{"formula": "IrZnIn2", "sg": "P63/mmc", "xc": "r2SCAN meta-GGA", "density of states N(E) averaged over approximately E_F ± 0.2 eV [states/eV per atom]": 0.214}
{"formula": "tetragonal Mg4AuTl", "sg": "I422", "xc": "HLE17", "density of states N(E) averaged over approximately E_F ± 0.2 eV [states/eV per atom]": 0.355}
{"formula": "tetragonal CaMgZn2Al", "sg": "I-4m2", "case": "(001) biaxial strain, ε = +1.5%", "xc": "SOGGA", "density of states N(E) averaged over approximately E_F ± 0.2 eV [states/eV per atom]": 0.483, "mean biaxial stress (tension positive) [GPa]": 1.115}
{"formula": "orthorhombic Sc2HfTe4", "sg": "Cmmm", "case": "(001) biaxial strain, ε = +2%", "xc": "rev-vdW-DF2", "density of states N(E) averaged over approximately E_F ± 0.2 eV [states/eV per atom]": 0.628, "ΔE vs. the undeformed cell [meV atom⁻¹]": 7.616, "mean biaxial stress (tension positive) [GPa]": 2.066}
{"formula": "tetragonal SrTiSb", "sg": "I4/mmm", "xc": "r²SCAN+SOC", "density of states N(E) averaged over approximately E_F ± 0.2 eV [states/eV per atom]": 0.958}
{"formula": "tetragonal Mn4Fe2GeSi", "sg": "P-4m2", "xc": "DFT (PBEsol)", "remark": "doubtful", "density of states N(E) averaged over approximately E_F ± 0.2 eV [states/eV per atom]": 0.393, "spin polarization near the Fermi level [%]": 65.64, "Hill-averaged shear modulus G_H [GPa]": 133.1, "E_VRH [GPa]": 337.2, "second-order elastic constant C11 [GPa]": 445.1, "second-order elastic constant C12 [GPa]": 95.17}
{"formula": "tetragonal Ti2Ta2Ru", "sg": "I4/mmm", "xc": "rev-vdW-DF2", "density of states N(E) averaged over approximately E_F ± 0.2 eV [states/eV per atom]": 1.211}
{"formula": "PdAu5", "sg": "Cmmm", "xc": "r2SCAN meta-GGA", "density of states N(E) averaged over approximately E_F ± 0.2 eV [states/eV per atom]": 0.294}
{"formula": "trigonal InGa3P2Sb2", "sg": "P3m1", "xc": "optB88-vdW", "density of states N(E) averaged over approximately E_F ± 0.2 eV [states/eV per atom]": 0.047}
{"formula": "trigonal HfMoS3Te", "sg": "P3m1", "case": "external pressure of 1 GPa", "xc": "r²SCAN+D3(BJ)", "density of states N(E) averaged over approximately E_F ± 0.2 eV [states/eV per atom]": 0.546}
{"formula": "trigonal Ga2Al2AsSb3", "sg": "P3m1", "case": "(11-20) biaxial strain, ε = +2%", "xc": "DFT (PBEsol)", "density of states N(E) averaged over approximately E_F ± 0.2 eV [states/eV per atom]": 0.029, "ΔE vs. the undeformed cell [meV atom⁻¹]": 7.614, "mean biaxial stress (tension positive) [GPa]": 2.203}
{"formula": "L1₁-ordered PtCu", "case": "(11-20) biaxial strain, ε = +1.5%", "xc": "MS1", "density of states N(E) averaged over approximately E_F ± 0.2 eV [states/eV per atom]": 0.430, "Fermi velocity averaged over the Fermi surface [10⁵ m/s]": 7.436, "ΔE vs. the undeformed cell [meV atom⁻¹]": 6.006, "mean biaxial stress (tension positive) [GPa]": 6.095}
{"formula": "Hf4GaSnN2", "sg": "P-6m2", "xc": "SCAN+rVV10", "density of states N(E) averaged over approximately E_F ± 0.2 eV [states/eV per atom]": 0.380}
{"formula": "hexagonal TiRhGe", "sg": "P-62m", "xc": "HSE06 hybrid DFT", "density of states N(E) averaged over approximately E_F ± 0.2 eV [states/eV per atom]": 0.531}
{"formula": "hexagonal close-packed Ni", "experiment": "Ni (Fm-3m): ordered moment 0.62 μB (for Ni, neutron scattering)", "xc": "WC+SOC", "density of states N(E) averaged over approximately E_F ± 0.2 eV [states/eV per atom]": 1.974, "maximum site-projected spin moment [Bohr magnetons]": 0.638}
{"formula": "orthorhombic CsZn2", "sg": "Imma", "case": "same cell size and shape as CsHg2", "xc": "TASK", "density of states N(E) averaged over approximately E_F ± 0.2 eV [states/eV per atom]": 0.530}